Computed values

Formula & Space group & Case & Method & Remark & Result & measured \\
\hline
Mg₂Sc₂Cu & I4/mmm & uniaxially strained by -1.5% along [100] & SevenNet-0 (machine-learned potential) & without LO-TO splitting & highest zone-center phonon 210 cm-1 & - \\
TiMo₃S₆Te₂ & P3m1 & fixed ZrMo₃S₆Te₂ cell & rVV10 & - & magnetic moment 0.01 μB/atom & - \\
Sr₂NBr & R3m & fixed Ca₂NBr cell & v2-sregTM & - & theoretical smallest direct gap 1.828 eV & - \\
AgMg₂AlS₄ & I-42m & - & PBEsol+D3(BJ)+U & - & theoretical band gap 2.27 eV & - \\
NaRhSSe & R3m & - & DFT (PBEsol) & doubtful & static dielectric constant 17.0 & - \\
In₃GaAs₄ & R3m & - & DFT (PBEsol) & - & volume 26.8 Å³/atom & - \\
HfNi₅ & Cmmm & +3% biaxial strain parallel to (100) & DFT (PBEsol) & - & energy relative to the unstrained cell 14.73 meV/atom; mean in-plane stress, positive in tension 6.131 GPa & - \\
Y₃GeS₂ & P-3m1 & - & DFT (PBEsol) & - & resistivity at 300 K 38.6 μΩ cm & - \\
KSnH & P2₁/m & - & PBEsol+SOC & - & bulk modulus 16 GPa & - \\
Cr₂MoFe₆Si₃ & Immm & - & DFT (PBEsol) & - & magnetic moment 0.48 μB/atom & - \\
Sn₂Si₂Ge₃C & Cmm2 & - & DFT (PBEsol) & - & formation energy 0.32 eV/atom & - \\
Mg3Mn3Se4Te2 & P3m1 & on the lattice of Mg3Zn3Se4Te2 & hybrid DFT (HSE06) & - & magnetic moment 1.25 μB/atom & - \\
θ-Ni₂Si & - & - & AM05 & - & density of states within about 0.2 eV of the Fermi level 0.571 states/eV per atom & - \\
L10 VPt & - & +2% biaxial strain in (001), no Poisson relaxation & WC & - & density of states within about 0.2 eV of the Fermi level 0.813 states/eV per atom; mean Fermi velocity 3.952 10⁵ m/s; energy relative to the unstrained cell 21.00 meV/atom; mean in-plane stress, positive in tension 11.08 GPa & - \\
InSiS₃ & P-31m & -1% biaxial strain parallel to (0001) & rVV10 & - & volume 22.1 Å³/atom & - \\
Pd2InF8 & C2/m & +0.5% uniaxial strain along [010] & DFT (PBEsol) & without LO-TO splitting & highest zone-center phonon 582 cm-1 & - \\
GeC₂N₂S₂ & P-1 & - & hybrid DFT (HSE06) & - & theoretical band gap 2.89 eV & - \\
Pb₃ZnSTe₃ & R3m & - & DFT (r2SCAN) & doubtful: the gap is so narrow that the bands may be inverted & hole mass (harmonic mean over directions) 0.166 m_e & - \\
M'-LuTaO4 & P2/c & - & r2SCAN+D3(BJ) & - & mean electronic relative permittivity 4.423; long-wavelength refractive index (mean over directions) 2.103 & electronic permittivity 4.18 (M'-type fergusonite, P2/a, ceramic, 300 K, infrared reflectivity fit) \\
NbSnS2Se2 & P-3m1 & +2.4% biaxial strain in the (0001) plane & HSE06+D3(BJ) & without LO-TO splitting & highest zone-center phonon 366 cm-1 & - \\
Cu₃Te₂ & P-3m1 & fixed Ag₃Te₂ cell & DFT (r2SCAN) & - & density of states within about 0.2 eV of the Fermi level 0.503 states/eV per atom; Drude plasma energy (mean over directions) 3.423 eV; Drude plasma energy (in the basal plane) 3.628 eV; Drude plasma energy (along c) 2.969 eV; resistivity times mean free path, ρλ (mean over directions) 21.41 10⁻¹⁶ Ω m²; resistivity times mean free path, ρλ (in the basal plane) 20.11 10⁻¹⁶ Ω m² & - \\
Hf₃Bi₂ & R-3m & - & DFT (r2SCAN) & - & density of states within about 0.2 eV of the Fermi level 0.565 states/eV per atom & - \\
filled beta-cristobalite-type CsTaN2 & Fd-3m & - & DFT (PBEsol) & doubtful & hole mass (harmonic mean over directions) 0.483 m_e & - \\
HgCd₂ZnTe₄ & I-4 & - & DFT (r2SCAN) & - & density 6.205 g/cm³; mean distance to the nearest neighbour 2.726 Å; lattice constant a 6.451 Å; lattice constant c 12.87 Å; mean distance from the Hg site to its 4 nearest neighbours 2.841 Å & - \\